* ReMoS4 (space group No. 187): vdW-DF mean density of states in a window of roughly ±0.2 eV centred on EF 0.547 states/eV per atom, degree of spin polarisation around EF 15.92 %, largest atomic spin magnetic moment 0.390 μ_B
* 3R-AgNiO2 (space group R-3m): DFT-PBEsol average volume per atom 11.1 Å3/atom [experimental value: volume = 11.45 Å³/atom (diffraction)]
* Cu2O (space group Pn-3m), -3% uniaxial strain along [111]: PBE+U frequency of the lowest Γ-point optical mode (negative values denote imaginary frequencies) 54.71 1/cm
* Al5In2BN8 (space group No. 156), at 1.5 GPa: optB88-vdW calculated energy band gap 1.09 eV
* Mg2GeO4 (space group Fd-3m), -1% biaxial strain in the (110) plane: DFT (LDA) calculated energy band gap 3.20 eV [experimental value: Mg2GeO4 (spinel, Fd-3m): optical gap = 5.1 eV (film, spectroscopic ellipsometry)]
* W2S3Te (space group P3m1), +1% uniaxial strain along [1-100]: PBE0@PBE calculated minimum direct energy gap 2.232 eV
* In4TeSe2S (space group No. 156): PBE+D3(BJ) average volume per atom 30.1 Å3/atom
* Ni3Cu3Sn2 (space group Pmm2): PET-OMat-S (machine-learned potential) (remark: without LO-TO splitting) highest Γ-point phonon frequency 236 1/cm
* ordered Cs0.5Li1.5S (space group No. 164), +2% biaxial strain in the (0001) plane: DFT-r2SCAN me* 0.44 m₀
* L10 NiZn (space group P4/mmm), -2.4% biaxial strain in the (001) plane: DFT-PBE mean density of states in a window of roughly ±0.2 eV centred on EF 0.353 states/eV per atom, avg. Fermi velocity vF 6.844 10⁵ m/s, ΔE vs. the undeformed cell 5.544 meV/atom, avg. in-plane stress (+ = tension) -3.045 GPa
* WMo2NbSe8 (space group No. 25), -1.5% biaxial strain in the (010) plane: r2SCAN+D3(BJ) average volume per atom 20.3 Å3/atom
* Pb2HfZrO6 (space group P4/mmm), at 6 GPa: DFT-PBEsol (remark: doubtful) reciprocal of the direction-averaged inverse hole effective mass 0.442 m₀
* GeSi7 (space group Pm): DFT-r2SCAN frequency of the lowest Γ-point optical mode (negative values denote imaginary frequencies) 90.53 1/cm
* ordered Ta0.5Nb0.5N (space group No. 44), +2.4% biaxial strain in the (001) plane, other dimensions held: DFT-PBEsol (remark: doubtful) mean density of states in a window of roughly ±0.2 eV centred on EF 0.056 states/eV per atom
* Ta2MoReS8 (space group Cm), -1.2% biaxial strain in the (100) plane: r2SCAN+D3(BJ) (remark: doubtful) mean density of states in a window of roughly ±0.4 eV centred on EF 0.240 states/eV per atom
* Al2Cu (space group P4/mmm): DFT-PBE frequency of the lowest Γ-point optical mode (negative values denote imaginary frequencies) 132.4 1/cm
* Bi2VSr (space group No. 139): DFT-PBEsol elastic modulus C13 28.64 GPa, elastic modulus C33 48.38 GPa, elastic modulus C44 24.33 GPa, largest atomic spin magnetic moment 2.512 μ_B
* K4ZnSbAs (space group R3m): PET-OMAD-S (machine-learned potential) elastic modulus C44 1.92 GPa
* Hf2LaNaO6 (space group No. 121): DFT-r2SCAN (remark: doubtful) me* 1.25 m₀
* ordered Cd0.5Zn0.5S (space group No. 156), +1% uniaxial strain along [0001]: PET-OMAD-S (machine-learned potential) average volume per atom 22.0 Å3/atom
* Mn2SiTeO7 (space group No. 8), -2.4% biaxial strain in the (001) plane: PET-OMat-S (machine-learned potential) ΔE vs. the undeformed cell 8.116 meV/atom, avg. in-plane stress (+ = tension) -4.517 GPa
* AlTi2Hf2N3 (space group No. 164), at 8 GPa: DFT-PBEsol mean density of states in a window of roughly ±0.4 eV centred on EF 0.274 states/eV per atom
* MoZrS4 (space group No. 187), -2.4% biaxial strain in the (0001) plane, other dimensions held: PBE+D3(BJ) ΔE vs. the undeformed cell 16.58 meV/atom, avg. in-plane stress (+ = tension) -6.004 GPa
* Sn2PbBaO6 (space group No. 123): r2SCAN+rVV10 calculated minimum direct energy gap 2.751 eV